DFT results

Crystal & Space group & Functional & Atomic volume [A^3/atom] & experiment \\
\hline
RbScSe$_2$ & R$\bar{3}$m, #166 & r2SCANh & 27.5 & - \\
AlCuZr & R$\bar{3}$m, #166 & DFT (r2SCAN) & 16.4 & - \\
NiAs-type lanthanum monoiodide & - & r2SCAN+rVV10 & 34.0 & volume 32.46 Å³/atom (diffraction) \\
LiYGeO4 & Pnma & hybrid DFT (HSE06) & 12.7 & - \\
As$_2$Ni$_4$Yb & P4$_2$/mnm, #136 & DFT (r2SCAN) & 13.7 & - \\
Na2TeO3 & Cc & r2SCANh & 14.8 & Na2TeO3 (P21/c): volume 14.67 Å³/atom (diffraction) \\
NaH & F-43m & DFT-PBE & 17.8 & NaH (Fm-3m): volume 14.53 Å³/atom (diffraction) \\
Al$_3$Cu$_3$Si$_2$Ta$_4$ & Amm2, #38 & DFT-PBE & 14.4 & - \\